Calculated properties

Within r2SCAN+rVV10, Tl₅Se₂I (space group I4/mcm, No. 140) is found to have a maximum eigenvalue of the hole effective-mass tensor of 0.51 mₑ, a separation ΔE between the top valence band and the next lower band at the hole band edge of 0.07 eV, a minimum interband spacing to the next-higher band over near-edge electron states of 0.03 eV and a closest approach in energy of the top valence band to the next lower band around the VBM of 0.01 eV. Within r2SCAN+rVV10, Mn₄Se₃S (space group Pmm2, No. 25) is found to have a formation energy from the elements of -1.0 eV/atom. Within DFT-r2SCAN, TiSi (space group Cmcm, No. 63) is found to have a 300 K resistivity of 8-nm-wide square nanowires calculated with the r²SCAN functional of 37.2 μΩ cm and a weight resistivity due to phonon scattering (T = 300 K) of 72.8 μΩ cm g/cm³. RbSCN (space group Cm, No. 8) was studied in a fit to the RPA's screening (on r2SCAN's bands), where its screening parameter equals 1.26 Å⁻¹. Within r2SCAN+rVV10, NaNbS3 (space group R3c) is found to have a ρ of 3.29 g/cc, an energy above the lowest-energy combination of other phases of 136 meV per atom and an energy of cohesion of 4.51 eV/atom. Within DFT-r2SCAN, Th₂SiAs₃ (space group P-4m2, No. 115) is found to have a mean atomic volume of 24 Å^3/atom. BaGa₃Sn (space group I4mm, No. 107) was studied in DFT-r2SCAN, where its formation energy from the elements equals -0.5 eV/atom. Within DFT-r2SCAN, Ba3CaTi4O12 (space group I4mm) is found to have a mean atomic volume of 13 Å^3/atom. Within DFT-HSE06, Cu₂Hg₂AsI₃ (space group P-4m2, No. 115) is found to have a theoretical Eg (direct) of 0.91 eV, a ρ of 6.44 g/cc and an energy above the lowest-energy combination of other phases of 41 meV per atom. Na2TlAs5S9 (space group P1) was studied in at 0 K, r2SCAN+rVV10, where its max. clamped EO coefficient rij equals 11.66 pm/V, its highest clamped EO figure of merit n³r equals 234.6 pm/V and its maximum clamped electro-optic figure of merit n³r/ε (ε along the field) equals 18.30 pm/V. Within DFT-r2SCAN, Ag₂CdZn (space group P4/mmm, No. 123) is found to have a mean atomic volume of 17 Å^3/atom. LaAu₂ (space group I4/mmm, No. 139) was studied in r2SCAN+rVV10, where its ρ equals 12.59 g/cc, its energy above the lowest-energy combination of other phases equals 47 meV per atom, its energy of cohesion equals 4.76 eV/atom and its DOS at the Fermi level equals 0.49 per eV per atom. Within DFT-r2SCAN, Pd₃CuAl₆ (space group P-3m1, No. 164) is found to have a formation energy from the elements of -0.6 eV/atom. TaSbO4 (space group C2/c) was studied in DFT-r2SCAN, where its ρ equals 7.41 g/cc and its energy of cohesion equals 6.06 eV/atom. When TaSbO4 (stibiotantalite, Pna21) is measured, the density is 7.46 g/cm³. Within r2SCAN+rVV10, LiBiCl₄ (space group I4₁/a, No. 88) is found to have a mean atomic volume of 23 Å^3/atom. Within DFT-r2SCAN, Li₂ZnGeTe₄ (space group I-4, No. 82) is found to have a ρ of 4.59 g/cc, an energy above the lowest-energy combination of other phases of -3 meV per atom and an energy of cohesion of 2.82 eV/atom. Within DFT-r2SCAN, K₄HgAs₂ (space group R-3m, No. 166) is found to have a ρ of 3.16 g/cc, an energy above the lowest-energy combination of other phases of -85 meV per atom and an energy of cohesion of 1.94 eV/atom. NaAcS₂ (space group R-3m, No. 166) was studied in DFT-HSE06, where its theoretical energy band gap equals 3.6 eV. AgCuS (space group Cmme, No. 67) was studied in DFT-r2SCAN, where its net magnetization equals 0.0 μ_B/atom. Within r2SCAN+D4, ZrCl₄ (space group Fdd2, No. 43) is found to have a min. optical phonon freq. of 57 cm^-1, a maximum phonon frequency ω_max at Γ (with NAC) of 429 cm^-1, a total hyperbolic bandwidth of 159 cm^-1 and a lowest polar phonon frequency of 75 cm^-1. AcSiBr (space group P-3m1, No. 164) (wavelength: 633, thickness: 10) was studied in DFT-PBE, where its chroma C* equals 11, its solar absorption efficiency of a flat surface equals 54 %, its visible light transmittance of a film 10 nm thick equals 54 %, its bandwidth of hyperbolic dispersion equals 0.40 eV and its ΔR between polarizations at 633 nm equals 10 points. Within r2SCAN+rVV10, Na₃MnO₄F₂ (space group C2, No. 5) is found to have a net magnetization of 0.0 μ_B/atom. Within r2SCAN+rVV10, TlInSe₂ (space group Fd-3m, No. 227) is found to have a mean atomic volume of 26 Å^3/atom. As measured, TlInSe2 (I4/mcm) has a volume of 27.90 Å³/atom (diffraction). Within DFT-HSE06, In2Zr(BO3)2 (space group R-3) is found to have a net magnetization of 0.0 μ_B/atom. Within DFT-r2SCAN, Sr₆Si₂NH (space group C2/m, No. 12) is found to have a ρ of 3.66 g/cc, an energy above the lowest-energy combination of other phases of 10 meV per atom and an energy of cohesion of 3.32 eV/atom. PrRh₃B₂ (space group P6/mmm, No. 191) was studied in r2SCAN+rVV10, where its formation energy from the elements equals -0.7 eV/atom. Within DFT-r2SCAN, Na2WO4 (space group Fddd) is found to have an optical permittivity ε_opt of 2.57, a frequency of the lowest Γ-point optical mode of -3 cm^-1 and a maximum phonon frequency ω_max at Γ (with NAC) of 950 cm^-1. Within r2SCAN+rVV10, averaged at 300 K, CaLu₂Po₄ (space group Imma, No. 74) is found to have an avg. mh* of 0.43 mₑ. Within G0W0 from r2SCAN, Ca₂MgN₂ (space group Pbcn, No. 60) is found to have a minimum direct gap from r²SCAN-based G₀W₀ of 2.80 eV and a G₀W₀/r²SCAN gap difference Eg(direct) − Eg(fundamental) of 0.07 eV. Li₂WO₄ (space group P2₁2₁2₁, No. 19) was studied in DFT-r2SCAN, where its ρ equals 6.07 g/cc, its energy above the lowest-energy combination of other phases equals 56 meV per atom and its energy of cohesion equals 5.58 eV/atom. Ba₃Ga₂N₄ (space group Pnna, No. 52) (gap: HSE06, wavelength: 589, thickness: 500) was studied in an independent-particle absorption spectrum (r2SCAN, shifted to HSE06's gap), where its theoretical absorption onset relative to the band gap equals 0.28 eV, its optical constant n at 589 nm equals 2.60 and its Δn(589 nm) equals 0.080. Within DFT-r2SCAN, CsNbMoO6 (space group Cc) (no spin) is found to have a ρ of 4.85 g/cc and an energy of cohesion of 5.84 eV/atom.